DFT results

When zinc-blende ScP is calculated with HSE06+D3, the calculated band gap is 2.38 eV. Measurements on ScP (Fm-3m) find a band gap of 1.1 eV.
When CdGe7Te8 in R3m, #160 is calculated with HSE, the calculated band gap is 0.68 eV.
We ran an optimally tuned hybrid with spin-orbit coupling on Cu2Au2TiS4 in P42/mcm and found that its calculated band gap is 2.43 eV.
We ran r²SCAN+rVV10 on TlYSe2 in R-3m, #166 and found that its calculated band gap is 1.48 eV.
When GaSe in P-6m2, #187 is calculated with DD-r²SCANH with spin-orbit coupling, the calculated band gap is 2.18 eV. When it is measured, the band gap is 1.99 eV (band-edge photoluminescence peak).
We ran HSE on Pb3SeS2 in I4/mmm, #139 and found that its calculated band gap is 0.80 eV.
We ran r²SCAN on CaFe2As2 in P-3m1, #164 and found that its calculated band gap is 0.00 eV.
We ran HSE on PbZrTiSnO6 in R3m, #160 and found that its calculated band gap is 3.25 eV.
When Cr2TiV2O10 in P21/c is calculated with r²SCAN+U, the calculated band gap is 2.15 eV.
We ran HSE on Ag2CdSnSe4 in I-4 and found that its calculated band gap is 0.88 eV.
When rippite (KNbSi2O7) is calculated with r²SCAN, the calculated band gap is 4.13 eV.
We ran r²SCAN+U on MnTiVO4 in P4122, #91 and found that its calculated band gap is 1.03 eV.
We ran HSE on KSbO(OH)4 in P4/m, #83 and found that its calculated band gap is 3.96 eV.
We ran r²SCAN on Ti2VMoC4 in R-3m, #166 and found that its calculated band gap is 0.00 eV.
We ran HSE on InAlTe2IBr in P3m1, #156 and found that its calculated band gap is 2.07 eV.
When perovskite KCuF3 in I4/mcm, #140 is calculated with HSE, the calculated band gap is 4.43 eV.
We ran HSE on Pb3CdTe4 in Pm-3m, #221 and found that its calculated band gap is 0.00 eV.
We ran HSE on SrPo2O2(BO3)2 in R-3m, #166 and found that its calculated band gap is 3.89 eV.
When LaCoSb2 in P4/nmm, #129 is calculated with DFT-LDA, the calculated band gap is 0.00 eV.
We ran r²SCAN+rVV10 on Sc3AlO in Pm-3m, #221 and found that its calculated band gap is 0.00 eV.
We ran DD-r²SCANH with spin-orbit coupling on YMg(CN2)N in R3m, #160 and found that its calculated band gap is 4.91 eV.
When CrTiO2N in Cc, #9 is calculated with r²SCAN, the calculated band gap is 1.70 eV.
We ran DD-r²SCANH with spin-orbit coupling on Cs4OCl2 in Cmmm, #65 and found that its calculated band gap is 4.13 eV.
We ran HSE on ZrMo6S8 in P-1 and found that its calculated band gap is 0.87 eV.
When Rb2Ba2ZrSb2Te2 in C2/c is calculated with HSE, the calculated band gap is 1.66 eV.
We ran HSE on Cs2Cd5SnSe8 in Cc, #9 and found that its calculated band gap is 1.89 eV.
We ran r²SCAN on Re4Os2Ir in Cmcm and found that its calculated band gap is 0.00 eV.
When Ra2PbTiO6 in Amm2, #38 is calculated with HSE, the calculated band gap is 1.42 eV.
We ran HSE on Sn4Te3Se in Pm, #6 and found that its calculated band gap is 0.74 eV.
We ran HSE on SrMgPF in P4/nmm, #129 and found that its calculated band gap is 2.47 eV.
We ran HSE on Cu2Ga4Te7 in C2, #5 and found that its calculated band gap is 1.41 eV. Experiment gives Cu2Ga4Te7 (sphalerite, F-43m) an optical gap of 1.04 eV (300 K, absorption).
We ran HSE on NaSrCaGeN3 in C2/c, #15 and found that its calculated band gap is 3.11 eV.